Calculated properties

[DFT-LDA] SnCd3Se2Te2 in Pm, on the lattice of SnGe3Se2Te2: N(E) within ~0.2 eV of EF = 0.246 states/eV per atom
[DFT (PBEsol)] rhombohedral CuSn in R-3m: N(E) within ~0.2 eV of EF = 0.358 states/eV per atom, ⟨vF⟩ = 12.13 10⁵ m/s
[WC] tetragonal MoMnNi2 in P4/mmm (remark: not the ground state): N(E) within ~0.2 eV of EF = 0.885 states/eV per atom, spin polarization around the Fermi energy = -19.33 %, largest on-site spin moment = 3.045 μ_B
[DFT (PBEsol)] orthorhombic Hf4CN3 in Cmmm, +1.5% uniaxial strain parallel to [100]: N(E) within ~0.2 eV of EF = 0.247 states/eV per atom, E_strained − E_unstrained = 3.479 meV atom⁻¹, stress along the uniaxial loading direction (positive for tension) = 6.409 GPa
[DFT-LDA] orthorhombic HfWCN in Pmn2_1: N(E) within ~0.2 eV of EF = 0.644 states/eV per atom
[WC] cuprostibite (dicopper antimonide): N(E) within ~0.2 eV of EF = 0.295 states/eV per atom
[DFT (PBEsol)] FeB-type lanthanum monosilicide, at a pressure of 4 GPa: N(E) within ~0.2 eV of EF = 0.869 states/eV per atom, temperature of fusion (T_fus) = 1843 K [expt.: LaSi (Pnma) at ambient pressure: melting point 1893 K (polycrystal, differential thermal analysis)]
[SCAN] monoclinic rhodium monosilicide (RhSi) in P2_1/c: N(E) within ~0.2 eV of EF = 0.080 states/eV per atom